r²SCAN run on orthorhombic Hf₄TiMo (Amm2), at a pressure of 2 GPa finished: volume per atom = 20.0 Å3/atom
SevenNet-0 (machine-learned potential) run on V2NbCo3 (P4/mmm) (remark: doubtful: it relaxed to a cell whose proportions differ from the given one's by over 8%) finished: volume per atom = 12.5 Å3/atom
GGA-PBEsol run on Mo2VSi2 (P4/mbm), +1.2% biaxial strain in the (001) plane finished: volume per atom = 13.9 Å3/atom
r²SCAN run on tetragonal TaP (I4₁md), -1% [001] uniaxial strain finished: volume per atom = 15.7 Å3/atom
r²SCAN run on rhombohedral Al₇P₂As₃Bi₂ (R3m), (0001) biaxial strain, ε = -0.8% finished: volume per atom = 24.2 Å3/atom
PBEsol+D3(BJ) run on trigonal Sr₂SeI₂ (P3̄m1) finished: volume per atom = 35.7 Å3/atom
r²SCAN run on cubic Nb₆MnMg (Pm3̄) finished: volume per atom = 17.2 Å3/atom
HSE06+D3 run on hexagonal CHCl₃ (P6₃), at a pressure of 3 GPa finished: volume per atom = 17.5 Å3/atom
GGA-PBEsol run on trigonal Sc₂SnN₃ (P3̄m1) finished: volume per atom = 11.5 Å3/atom
BEEF-vdW run on CoPt3 (Pm-3m) finished: volume per atom = 14.9 Å3/atom [experiment: volume = 14.06 Å³/atom (diffraction)]
r²SCAN run on trigonal Pb₅HgS₃Te₃ (P3m1) finished: volume per atom = 29.8 Å3/atom
r²SCAN run on orthorhombic Zr₂CrMnCo₂ (Cmcm), (100) biaxial strain, ε = -3% (remark: doubtful: it relaxed to a cell whose proportions differ from the given one's by over 8%) finished: volume per atom = 14.6 Å3/atom
PET-MAD-S 1.6 (machine-learned potential) run on tetragonal K₂CdSiTe₄ (I4̄2m) finished: volume per atom = 33.3 Å3/atom
HSE12 run on La3Cu2Zn4 (C2/m) finished: volume per atom = 22.5 Å3/atom
HSE06+D3 run on InGa3Te4 (R3m) finished: volume per atom = 32.3 Å3/atom
GGA-PBEsol run on tetragonal MgLa₃Ce₃Sn (P4̄m2), (110) biaxial strain, ε = +2% finished: volume per atom = 29.2 Å3/atom